Simulation summary

Calculations on BaPd₂PAs (#99) (shear strain of +3% between the [001] and [100] directions) with GGA-PBEsol yield a mean nearest-neighbour distance of 2.618 angstrom, a shortest center-to-vertex distance in the Ba coordination polyhedron of 3.332 angstrom and a maximum first-shell Ba–neighbour separation r_max of 3.676 angstrom.
Calculations on AgHgIn₆ (#187) with GGA-PBEsol yield a unit cell dimension a of 6.529 angstrom, a c lattice constant of 5.182 angstrom, a crystal density of 8.657 g/cm^3, a mean nearest-neighbour distance of 3.187 angstrom, a shortest center-to-vertex distance in the Hg coordination polyhedron of 3.199 angstrom and a maximum first-shell Hg–neighbour separation r_max of 3.265 angstrom.
With r2SCAN meta-GGA, we obtain for ordered Sn₀.₅Ge₀.₅Te (#123) ((001)-plane biaxial strain: +3%) a mean atomic volume of 31 A^3/atom.
With r2SCAN meta-GGA, we obtain for KVF₆ (#132) a maximum local spin moment of 0.000 μ_B.
Calculations on Sc₂PCl₃ (#123) with GGA-PBEsol yield a mean density of states in a window of roughly ±0.2 eV centred on EF of 0.314 states/eV per atom.
Calculations on GaAlP2 (Cm) (Cm order with 50% unlike pairs) with LAK (remark: doubtful: it includes the strain energy of another functional's geometry) yield a formation energy from the elements of -0.7 eV/atom.
Calculations on Ga₃ScO₆ (#148) (R3̄ ordered phase, 29% dissimilar pairs) with GFN1-xTB (tight binding) yield an energy per atom referenced to the R3 atomic arrangement of 81.60 meV/atom.
Calculations on CoPSe₃ (#148) (under an applied pressure of 2 GPa) with DFT-LDA yield a mean density of states in a window of roughly ±0.2 eV centred on EF of 0.369 states/eV per atom.
Calculations on Pb₂ZrSnO₆ (#160) ((0001)-plane biaxial strain: -0.8%) with DFT-LDA yield a unit cell dimension a of 5.729 angstrom, a c lattice constant of 14.46 angstrom, a crystal density of 8.734 g/cm^3, a mean nearest-neighbour distance of 2.101 angstrom, a shortest center-to-vertex distance in the Pb coordination polyhedron of 2.431 angstrom and a maximum first-shell Pb–neighbour separation r_max of 2.473 angstrom.
Calculations on alpha-NaAlO₂ (#166) ((0001)-plane biaxial strain: -1.2%) with GGA-PBE yield an electron effective mass of 0.39 mₑ.
Calculations on zinc-blende GaAs (F-43m) (+3% shear strain between [110] and [001]) with GW (G₀W₀@PBE) yield a calculated band gap of 0.8 eV. In the lab, unstrained GaAs (cubic, F-43m) shows a band gap of 1.42 eV (direct).
Calculations on fluorite-type MgF₂ with PET-MAD-S 1.6 (machine-learned potential) yield a mean atomic volume of 10 A^3/atom. Experimentally, MgF2 (P42/mnm) has a volume of 10.73 Å³/atom (diffraction).
With HSE06@PBE, we obtain for ordered Al₀.₅Ga₁.₅O₃ (#8) a calculated band gap of 4.2 eV. Measurements on Al0.5Ga1.5O3 (alloy, monoclinic beta, C2/m) find a band gap of 5.15 eV (film, XPS energy loss onset).
With PBE+U, we obtain for SrLa₂Co₂O₇ (#8) a mean atomic volume of 13 A^3/atom.
Calculations on CrFeO3 (R3c) (+2% biaxial strain in the (0001) plane, other dimensions held) with SevenNet-0 (machine-learned potential) yield an energy difference ΔE with respect to the unstrained lattice of 9.348 meV/atom and a mean in-plane stress (negative in compression) of 7.096 GPa.
Calculations on FePtNi2 (Pmm2) with GGA-PBE yield a net spin moment of 1.2 μB per atom.
With PET-OMAD-S (machine-learned potential), we obtain for ordered Cd₀.₅Hg₀.₅S (#156) a lowest ω_opt(Γ) (< 0 if imaginary) of 28.89 cm-1.
With PET-OMAD-S (machine-learned potential), we obtain for Zr3CN2 (P-3m1) a formation energy from the elements of -1.7 eV/atom.
Calculations on MnZr₂MoB₈ (#47) with AM05 yield a net spin moment of 0.3 μB per atom.
Calculations on ZnCo₂Ge (#225) with GGA-PBE yield a mean atomic volume of 12 A^3/atom.
With PBE+D3(BJ), we obtain for 4H-SnS₂ a total (electronic + ionic) dielectric constant of 15. Experimentally, SnS2 (P-3m1) has a static permittivity of 17.8 (in the basal plane, infrared reflectivity).
Calculations on BaFe₂S₃ (#63) (shear strain of +1.5% between the [100] and [001] directions) with GGA-PBEsol yield a mean density of states in a window of roughly ±0.4 eV centred on EF of 0.607 states/eV per atom, an energy difference ΔE with respect to the unstrained lattice of 0.595 meV/atom and a σ_shear of 0.671 GPa.
Calculations on KLaRu₂O₆ (#38) ((001)-plane biaxial strain: +1.2%) with MACE-MPA-0 (machine-learned potential) (remark: without LO-TO splitting) yield a highest-frequency Γ mode without LO–TO splitting of 550 cm-1.
Calculations on SrPbF4 (P4/mmm) with GGA-PBEsol yield a mean atomic volume of 16 A^3/atom.
With GGA-PBEsol, we obtain for TiSnO4 (Pnc2) (-0.8% uniaxial strain along [010]) an electron effective mass of 0.99 mₑ.
With Tersoff (force field), we obtain for ordered Ge₀.₁Si₀.₉ (#8) a mean atomic volume of 20 A^3/atom.
With GGA-PBE, we obtain for MgZnZr₂O₆ (#8) (remark: doubtful: it includes the strain energy of another functional's geometry) a formation energy from the elements of -2.8 eV/atom.
Calculations on Mg₃Zn₅SSe₇ (#6) ((010)-plane biaxial strain: +1.5%) with GGA-PBE yield a hole effective mass (harmonic mean over directions) of 0.316 mₑ, an energy difference ΔE with respect to the unstrained lattice of 3.161 meV/atom and a mean in-plane stress (negative in compression) of 1.457 GPa.
Calculations on YSc4GaN6 (Cmmm) (+1.6% biaxial strain in the (010) plane, other dimensions held) with r2SCAN meta-GGA yield a mean in-plane stress (negative in compression) of 6.848 GPa.
With PET-OMat-S (machine-learned potential), we obtain for HfTaC2 (P-4m2) (-1% biaxial strain in the (100) plane) an energy difference ΔE with respect to the unstrained lattice of 2.509 meV/atom and a mean in-plane stress (negative in compression) of -2.673 GPa.
Calculations on Ca4Al2TaNbO12 (I4/mmm) with GGA-PBE yield a mean atomic volume of 12 A^3/atom.
Calculations on hexagonal close-packed Li with PW91 yield a mean density of states in a window of roughly ±0.2 eV centred on EF of 0.491 states/eV per atom and a Fermi velocity averaged over the Fermi surface of 7.879 10⁵ m/s.